Compound & Symmetry & Case & Theory & Result & expt. \\
\hline
tetragonal BaGa$_2$Te$_4$ & I422 & - & r2SCAN+rVV10 & mass density 5.37 g cm⁻³; energy relative to competing phases 7 meV per atom; E$_{coh}$ 3.54 eV/atom & - \\
monoclinic Ti$_2$MoTe$_2$S$_4$ & P2$_1$/m & (001) slab & r2SCAN+rVV10 & electron work function 5.80 eV & - \\
monoclinic HgSe$_3$ & C2 & - & r2SCAN+rVV10 & mass density 6.88 g cm⁻³; energy relative to competing phases 35 meV per atom; E$_{coh}$ 2.30 eV/atom & - \\
Ac3Cu4Si4 & Immm & - & GGA-PBEsol & volume per atom 20.1 Å3/atom & - \\
tetragonal ZrW$_3$Zn & P4/nmm & - & r²SCAN & mass density 13.91 g cm⁻³; E$_{coh}$ 6.29 eV/atom; DOS at E$_F$ 0.527 per eV per atom & - \\
tetragonal CdAl$_2$SiAs$_4$ & I$\bar{4}$ & (121) slab & r2SCAN+rVV10 & specific surface energy 0.89 J/m² & - \\
monoclinic Cs$_6$AlSb$_3$ & P2$_1$/m & - & r2SCAN+rVV10 & volume per atom 43.5 Å3/atom & volume = 44.02 Å³/atom (diffraction) \\
rhombohedral Ce$_2$Y$_2$UO$_{10}$ & R$\bar{3}$m & (0001) slab & r²SCAN & specific surface energy 0.87 J/m² & - \\
orthorhombic Sr$_2$Ni$_2$GeP & Cmc2$_1$ & - & r²SCAN & heat of formation -0.77 eV/atom & - \\
GdIr3Sn2 & P6mm & - & r²SCAN & mass density 13.43 g cm⁻³; energy relative to competing phases 74 meV per atom; E$_{coh}$ 5.81 eV/atom; DOS at E$_F$ 0.23 per eV per atom & - \\
NbWB & C2/m & - & r²SCAN & mass density 12.34 g cm⁻³; E$_{coh}$ 7.30 eV/atom; DOS at E$_F$ 0.273 per eV per atom & - \\
tetragonal Sc$_7$Ta$_2$N$_7$ & I4/mmm & - & r²SCAN & volume per atom 12.4 Å3/atom & - \\
KNi2Al2Ge2SbO12 & P-1 & - & r2SCAN+U & net spin moment 0.00 Bohr magnetons per atom & - \\
Pt2Hf8N7 & R3m & (0001) surface & r²SCAN & r²SCAN adsorption energy of F -0.08 eV & - \\
NiBe3 & Pm-3m & - & a learned potential, on a structure that the potential relaxed and DFT didn't & V$_{MLIP}$ (MLIP-relaxed geometry, not DFT-relaxed) 8.40 Å3/atom; MLIP formation energy (MLIP-relaxed structure, no DFT relaxation) -0.245 eV/atom; energy relative to competing phases from a machine-learning potential, on a geometry optimized with the potential but not with DFT 44 meV per atom & - \\
hexagonal Ba$_2$AlTaO$_6$ (barium aluminum tantalate) & P6$_3$/mmc & - & r²SCAN & mass density 7.35 g cm⁻³; energy relative to competing phases 11 meV per atom; E$_{coh}$ 6.54 eV/atom & - \\
triclinic Hg$_2$Mo$_3$Br$_8$ & P$\bar{1}$ & - & HSE & calculated E$_{gap}$ 2.78 eV & - \\
tetragonal Ca$_4$Sn$_3$Te$_7$ & I4/mmm & - & r2SCAN+rVV10 & net spin moment 0.00 Bohr magnetons per atom & - \\
Pb2OsO6 & Fm-3m & - & r²SCAN & net spin moment 0.00 Bohr magnetons per atom & - \\
BaMg2Si2 & I4/mmm & (112) surface & r²SCAN & electron work function 3.63 eV & - \\
CaY4Sb4Te & I4/mmm & - & r²SCAN & heat of formation -1.48 eV/atom & - \\
orthorhombic CaYGaSe$_4$ & Pnma & - & derived from HSE06, and from the study of doping limits (r2SCAN+rVV10, against HSE06's band edges) & doping-limit window width 0.95 eV & - \\
hexagonal Tl$_2$Se (dithallium selenide) & P6$_3$/mmc & - & r2SCAN+rVV10 & mass density 8.29 g cm⁻³; energy relative to competing phases 32 meV per atom; E$_{coh}$ 2.86 eV/atom; DOS at E$_F$ 0.08 per eV per atom & Tl2Se (phase not stated): density = 9.05 g/cm³ (298 K), cohesive energy = 2.37 eV per atom (heats of formation) \\
tetragonal MgCdS$_2$ & I$\bar{4}$2d & - & r2SCAN+rVV10 & heat of formation -1.21 eV/atom & - \\
monoclinic Na$_3$Zn$_4$InF$_{12}$ & Pm & - & HSE & calculated direct band gap 4.50 eV; calculated energy gap including spin-orbit interaction 3.73 eV & - \\
tetragonal ZnAl$_2$SnP$_4$ & I$\bar{4}$2m & - & r²SCAN & heat of formation -0.51 eV/atom & - \\
hexagonal YInTe$_2$ & P6$_3$/mmc & - & r2SCAN+rVV10 & mass density 5.71 g cm⁻³; E$_{coh}$ 4.14 eV/atom & - \\
rhombohedral KNaIn$_2$S$_4$ & R$\bar{3}$m & - & r²SCAN & heat of formation -1.12 eV/atom & - \\
triclinic La$_8$Ta$_6$WSiO$_{32}$ & P1 & (100) slab & r²SCAN & specific surface energy 0.84 J/m² & - \\
monoclinic VRu$_3$ & C2/m & (001) slab, sites: 2 & the study of adsorption in the RPA (on RPBE's orbitals and structures) & E$_{top}$ − E$_{other}$ for CO (RPA, most favorable other site) -0.18 eV & - \\
rhombohedral SrMg$_3$Hf$_4$O$_{12}$ & R3 & - & r²SCAN & net spin moment 0.00 Bohr magnetons per atom & - \\
rhombohedral CeBN$_2$ & R$\bar{3}$c & - & r²SCAN & net spin moment 0.25 Bohr magnetons per atom & - \\